Computed values

Compound, Space group, System, Functional, Mean atomic volume [Å³ per atom], experimental value
PdAu, R-3m, -, vdW-DF-cx, 15.9, -
ordered Mg0.375Cd0.125Zn0.5Se, P3m1, -, DFT (PBEsol), 24.4, -
Sn7C, Pm, -, hybrid DFT (HSE06), 29.4, -
LaGe, P2_1/m, -, hybrid DFT (HSE06), 26.9, LaGe (Cmcm): volume 26.46 Å³/atom (diffraction)
Ca2Ti3O8, C2/m, at 15 GPa, vdW-DF-C09, 11.1, -
K6Cd3O, C2/m, -, MACE-MPA-0 (machine-learned potential), 41.7, -
w-BN, P63mc, -1.5% uniaxial strain along [11-20], rSCAN, 5.8, unstrained BN (F-43m): volume 5.91 Å³/atom (diffraction)
ordered BeZnS1.75Se0.25, P3m1, -, PET-OMat-S+D3(BJ) (machine-learned potential), 17.0, -